First-principles data

We ran PBEsol on aluminium nitride (Fm-3m, no. 225) and found that its volume is 8.3 Å³/atom. Experiment gives AlN (P63mc) a volume of 10.43 Å³/atom (diffraction).

We ran Tersoff (force field) on 3C-carborundum (+1.2% strain applied along the [001] axis) and found that its volume is 9.9 Å³/atom. Experiment gives unstrained SiC (F-43m) a volume of 10.35 Å³/atom (diffraction).

We ran PBE+D3(BJ) on GeMoP₂F₄ (Amm2, no. 38) (remark: doubtful) and found that its volume is 19.7 Å³/atom.

We ran PET-OMat-S (machine-learned potential) on GaAlInYO₆ (R3, no. 146) and found that its volume is 11.1 Å³/atom.